* YAg in Cmcm: HSE06 V/N 25.0 Å^3/atom; vs measured: YAg (Pm-3m): volume 23.52 Å³/atom (diffraction)
* TaIr in P4/mmm, +0.5% uniaxial strain along [100]: r²SCAN V/N 15.9 Å^3/atom; vs measured: unstrained TaIr (Pmma): volume 15.47 Å³/atom (diffraction)
* Ti4GaC2S in P-6m2: r²SCAN V/N 13.1 Å^3/atom
* TiIr in Cmmm, (001)-plane biaxial strain: +1.5%: optB86b-vdW V/N 15.1 Å^3/atom; vs measured: unstrained TiIr (P4/mmm): volume 15.21 Å³/atom (diffraction)
* NiCuSb2 in P-3m1: HISS V/N 18.1 Å^3/atom; vs measured: volume 18.26 Å³/atom (diffraction)
* Ag2CdGeSe2Te2 in C2, +1% uniaxial strain along [010]: r²SCAN V/N 29.2 Å^3/atom
* Ru2Rh in I4/mmm: PBEsol V/N 13.4 Å^3/atom
* ordered SrSe0.25S0.75 in Pm-3m: PBEsol V/N 27.5 Å^3/atom